Simulation summary

crystal & symmetry & case & functional & atomic volume [A^3/atom] & observed \\
\hline
CaPdP & P63/mmc & - & GGA-PBEsol & 19.4 & - \\
Cu$_{4}$S$_{3}$O & #121 & at 7.5 GPa & MS1 & 14.7 & - \\
LiICl2 & P63/mmc & - & GGA-PBEsol & 26.4 & - \\
barium zinc oxide & #63 & - & rigid-ion Morse (force field) & 15.5 & BaZnO2 (P3121): volume 17.00 Å³/atom (diffraction) \\
CBiO$_{3}$ & #166 & - & MACE-MPA-0+D3(BJ) (machine-learned potential) & 13.9 & - \\
Hf$_{2}$S$_{2}$SeTe & #156 & - & rVV10 & 25.4 & - \\
Pb$_{2}$ZnI$_{6}$ & #12 & - & r²SCAN+rVV10 & 39.6 & - \\
AlLiCs$_{2}$Cl$_{6}$ & #225 & under biaxial strain of +1.5% in the (111) plane & GGA-PBEsol & 25.4 & - \\
ZnCdMg$_{2}$Te$_{2}$Se$_{2}$ & #25 & - & MACE-MPA-0+D3(BJ) (machine-learned potential) & 29.0 & - \\
CdCuKS$_{2}$ & #67 & - & LDA+U & 22.1 & - \\
Ga$_{2}$AlNa$_{3}$O$_{6}$ & #12 & - & OFR2 & 10.0 & - \\
HgZn$_{2}$CdSTe$_{3}$ & #38 & - & PET-OMat-S (machine-learned potential) & 30.3 & - \\
wurtzite indium monophosphide & #186 & -0.75% [1$\bar{1}$00] uniaxial strain & GGA-PBEsol & 25.3 & unstrained InP (F-43m): volume 25.03 Å³/atom (diffraction) \\
β-beryllium monoxide & - & -0.5% [001] uniaxial strain & PET-MAD-S 1.6 (machine-learned potential) & 7.1 & unstrained BeO (P42/mnm): volume 6.97 Å³/atom (diffraction) \\
Au$_{6}$Nb$_{2}$Ta & #166 & at 4 GPa & PET-MAD-S 1.6 (machine-learned potential) & 16.8 & - \\
rock-salt InN & Fm-3m & -1.6% biaxial strain in the (110) plane & SOGGA & 12.2 & unstrained InN (P63mc): volume 15.39 Å³/atom (diffraction) \\